Calculated properties

formula & symmetry & case & method & remark & computed band gap [eV] & experiment \\
\hline
Sr3CaNb2O9 & P-3c1 & - & HSE & - & 4.63 & - \\
Li$_2$ZnMo$_2$N$_4$ & R$\bar{3}$m & - & HSE & - & 1.17 & - \\
BaCuInS$_3$ & Cmcm & - & HSE & - & 1.44 & - \\
NaNbTeS & R3m & - & r²SCAN & - & 0.61 & - \\
Li$_2$Tm$_3$PS$_4$ & R$\bar{3}$m & - & HSE & 4f levels left out & 1.36 & - \\
LiCd$_2$Ge & F$\bar{4}$3m & - & r²SCAN & - & 0.00 & - \\
Ge2Te3I4 & P-3m1 & - & HSE & - & 1.11 & - \\
LiTa(BO$_3$)$_2$ & R$\bar{3}$ & - & HSE & - & 5.75 & - \\
Li$_3$CoF$_5$ & P3 & - & HSE & - & 4.89 & - \\
KPtO$_3$ & Pm$\bar{3}$m & - & r²SCAN & - & 0.00 & - \\
Tl3InBrCl3 & R3m & - & G0W0 with spin-orbit coupling & - & 2.79 & - \\
TbBiNb2O8 & C2 & - & r²SCAN & 4f levels left out & 3.23 & - \\
CaMgSn & Pnma & - & HSE & - & 0.00 & - \\
Ba$_3$Pb$_5$S$_8$ & P1 & - & DD-r²SCANH with spin-orbit coupling & - & 1.59 & - \\
Li$_2$B$_2$O$_5$ & P2$_1$2$_1$2 & - & HSE & - & 5.22 & - \\
α-germanium selenide & Pnma & - & HSE & - & 0.71 & band gap 1.2 eV (optical) \\
Zr$_3$FeH$_8$ & Pm$\bar{3}$m & - & r²SCAN & - & 0.00 & - \\
TaSeS & P3m1 & - & vdW-DF3-opt2 & - & 0.00 & TaSeS (1T, P-3m1): band gap 0 eV (a metal, no gap) \\
Cs2AsF5 & I4mm & - & G0W0 with spin-orbit coupling & - & 8.29 & - \\
TiGe & Pnma & spin-unpolarized & r²SCAN+rVV10 & - & 0.00 & - \\
Tl$_2$CaS$_2$ & P$\bar{3}$m1 & - & DD-RSH-CAM with spin-orbit coupling & - & 2.07 & - \\
MgZnAs4 & F222 & - & DD-r²SCANH with spin-orbit coupling & - & 1.79 & - \\
Ac2GeI2 & R-3m & - & HSE & - & 0.87 & - \\
Pb$_3$O$_2$(CO$_3$) & Pna2$_1$ & - & HSE & - & 3.52 & - \\
AgInSn$_2$S$_4$ & C2/m & - & HSE & - & 1.10 & - \\
Ga3GeS3 & R-3m & - & HSE & - & 0.77 & - \\
K$_2$In$_2$Al$_3$F$_{13}$ & P2/m & - & r²SCAN+rVV10 & - & 3.79 & - \\
RbYO2 & P63/mmc & - & HSE & - & 5.41 & - \\
BiSbCl$_4$ & I4 & - & r²SCAN+rVV10 & - & 0.54 & - \\
zinc gallium selenide & Pmm2 & - & G0W0 with spin-orbit coupling & - & 1.65 & ZnGa2Se4 (phase not stated): band gap 2.2 eV (298 K, approximate; structure uncertain) \\
PbHfF$_6$ & R$\bar{3}$ & - & HSE & - & 7.09 & - \\
BaSb8 & P4/mmm & - & r²SCAN+rVV10 & - & 0.00 & - \\